Computed values

mBJ run on Al2GaInO6 (R3) finished: calculated band gap = 4.71 eV
DFT-r2SCAN run on Al2LuLaO6 (P4/mmm), under 7.5 GPa pressure finished: change in volume = -3.134 %
r2SCAN+D4 run on CuI2 (P4/mmm) (remark: doubtful) finished: density of states within about 0.2 eV of the Fermi level = 0.516 states/eV per atom
PET-MAD-S 1.6+D3(BJ) (machine-learned potential) run on sinoite (Si2N2O), -1% uniaxial strain parallel to [100] (remark: without LO-TO splitting) finished: highest zone-center phonon frequency = 1075 cm-1
DFT-r2SCAN run on CrRuCN (P63mc) finished: lattice constant a = 2.800 Å, lattice constant c = 10.81 Å, density = 8.101 g/cm³, mean distance to the nearest neighbour = 1.989 Å
DFT-PBE run on YCd4PO4 (P4/mmm), +2.4% biaxial strain in the (001) plane, other dimensions held (remark: doubtful: the k-mesh, or the interpolation on it, may be too coarse) finished: density of states at the Fermi level = 0.016 states/eV per atom
DFT-PBE run on MnS (P63/mmc), under 10 GPa pressure finished: volume = 12.9 Å³/atom; vs experiment: MnS (F-43m) at ambient pressure: volume 21.95 Å³/atom (diffraction)
PBE+D3(BJ) run on MoWS2Te2 (P3m1), (0001) biaxial strain, ε = +1.5% finished: lowest optical phonon at the zone centre (negative if imaginary) = 30.52 cm⁻¹
DFT-r2SCAN run on cubic ZrSrO3 (remark: doubtful) finished: hole mass (harmonic mean over directions) = 1.308 m_e
DFT-PBE run on Hf3SeS5, sheet finished: electron affinity = 5.06 eV
WC run on B2 LiMg (Pm-3m) finished: density of states within about 0.2 eV of the Fermi level = 0.411 states/eV per atom, mean Fermi velocity = 8.948 10⁵ m/s
DFT-HSE06 run on MoWS4 (Pmma), under 2 GPa pressure finished: calculated smallest direct gap = 1.965 eV; vs experiment: Mo0.5W0.5S2 (alloy, 2H, P63/mmc) at ambient pressure: smallest direct gap 1.94 eV (80 K, reflectance spectroscopy)
DFT-PBE run on Sn5PbBa4O15 (P4/mmm), +2.25% shear deformation between [100] and [001] finished: mean electron effective mass = 0.17 m_e
MACE-MPA-0 (machine-learned potential) run on NiPd4Pt3Si8 (Pm) finished: formation energy = -0.60 eV/atom
SevenNet-0 (machine-learned potential) run on Ni2HfSb (P63/mmc) finished: formation energy = -0.54 eV/atom
DFT-PBE run on Ca5Mg4Co2 (Pbam) finished: volume = 26.6 Å³/atom
DFT-PBEsol run on NiPt2Re (P4/mmm) finished: density = 19.15 g/cm³, mean distance to the nearest neighbour = 2.683 Å, lattice constant a = 3.794 Å, lattice constant c = 3.826 Å, mean distance from the Re site to its 12 nearest neighbours = 2.690 Å
DFT-PBE run on Al2GaF9 (P4/mmm) finished: formation energy = -3.20 eV/atom
DFT (LDA) run on GaY2P3 (P-6m2) finished: density = 4.673 g/cm³, mean distance to the nearest neighbour = 2.697 Å, lattice constant a = 3.798 Å, lattice constant c = 9.684 Å, mean distance from the Y site to its 8 nearest neighbours = 2.901 Å
optB88-vdW run on Hf4Se5Te3 (Cm), Cm order with 50% unlike pairs (remark: doubtful: it includes the strain energy of another functional's geometry) finished: energy relative to the Cm order with 33% unlike pairs = 1.361 meV/atom
DFT-PBE run on TaAsO (C2/m) finished: density of states within about 0.4 eV of the Fermi level = 0.277 states/eV per atom
PBE+U run on In7Pt2Gd (I4/mmm) finished: net magnetic moment = 0.71 μB/atom
DFT (LDA) run on FeCo2Ni (P3m1), on the lattice of IrCo2Ni finished: net magnetic moment = 1.64 μB/atom
DFT-PBE run on Ni2RhFe (Fm-3m), in the FeCoNi2 lattice finished: mean distance to the nearest neighbour = 2.449 Å, mean distance from the Rh site to its 8 nearest neighbours = 2.449 Å
DFT-PBEsol run on Ti3Hf2N5 (R-3m) finished: volume = 10.1 Å³/atom
DFT-PBEsol run on Li8VO6 (R-3), +2.25% biaxial strain in the (0001) plane, other dimensions held finished: mean distance to the nearest neighbour = 1.938 Å, shortest distance from Li to its first shell of neighbours = 1.902 Å, longest distance from Li to its first shell of neighbours = 2.494 Å
DFT-PBE run on Nb2TaK3O9 (Cm), (100) biaxial strain, ε = +1% finished: calculated smallest direct gap = 2.562 eV
DFT-PBE run on BiAuNiSn (P3m1) finished: volume = 21.8 Å³/atom
DFT-PBEsol run on In5ScN6 (P31m) finished: hole mass (harmonic mean over directions) = 0.366 m_e
PBE+D3(BJ) run on LiZn2 (P6/mmm) finished: density of states within about 0.2 eV of the Fermi level = 0.249 states/eV per atom, mean Fermi velocity = 10.61 10⁵ m/s
DFT-PBEsol run on high-pressure clinoenstatite (MgSiO3) (C2/c) finished: volume = 10.1 Å³/atom; vs experiment: MgSiO3 (Pbca): volume 10.42 Å³/atom (diffraction)
DFT-PBE run on AuBr, 2D slab, +2% equibiaxial in-plane strain finished: energy relative to the unstrained cell = 1.062 meV/atom, mean in-plane stress, positive in tension = 0.190 N/m